DFT results

## Ti$_{2}$Ni (space group No. 227), -1.2% uniaxial strain along [001]
MEAM (force field) results
volume: 15.0 Å³ per atom
expt.: unstrained Ti2Ni (Fd-3m): volume = 14.94 Å³/atom (diffraction)

## W$_{2}$Mo$_{2}$S$_{3}$Se$_{5}$ (space group No. 6), -2.4% biaxial strain in the (001) plane
GFN1-xTB (tight binding) results
calculated smallest direct gap: 1.320 eV

## Hg$_{2}$SeTe (space group No. 156), -1.2% uniaxial strain along [11-20]
DFT-PBEsol results
lattice constant a: 4.485 Å
lattice constant c: 7.354 Å
density: 7.951 g/cm³
mean distance to the nearest neighbour: 2.697 Å
shortest distance from Te to its first shell of neighbours: 2.789 Å
longest distance from Te to its first shell of neighbours: 2.830 Å

## CsHgAs3O6 (space group R3)
DFT (LDA) results
mean electron effective mass: 0.98 electron masses

## ScInN2 (space group C2/m), +0.5% biaxial strain in the (001) plane
PET-MAD-S 1.6 (machine-learned potential) results
energy relative to the unstrained cell: 0.665 meV/atom
mean in-plane stress, positive in tension: 1.788 GPa

## tungsten(IV) selenide, 2D sheet
revPBE results
remark: doubtful
work function: 4.37 eV

## HgCdSb (space group No. 216)
DFT-PBEsol results
calculated band gap: 0.00 eV

## WFe (space group No. 65), -3.6% biaxial strain in the (001) plane
DFT (LDA) results
net magnetic moment: 0.00 μB per atom

## wurtzite InN (space group P63mc), +1% biaxial strain in the (11-20) plane
GFN1-xTB (tight binding) results
remark: without LO-TO splitting
highest zone-center phonon frequency: 427 cm⁻¹
expt.: InN (F-43m): highest zone-centre phonon = 457 cm⁻¹ (film, Raman scattering)

## YLuAl2O6 (space group P-3m1), +1.2% uniaxial strain along [0001]
HSE06@PBE results
calculated band gap: 5.42 eV

## WMoS$_{2}$Se$_{2}$ (space group No. 187), -1.5% biaxial strain in the (0001) plane
r²SCAN+rVV10 results
volume: 18.9 Å³ per atom

## RuCo$_{2}$TiSi$_{8}$ (space group No. 47)
DFT-PBEsol results
density of states within about 0.4 eV of the Fermi level: 0.328 states/eV per atom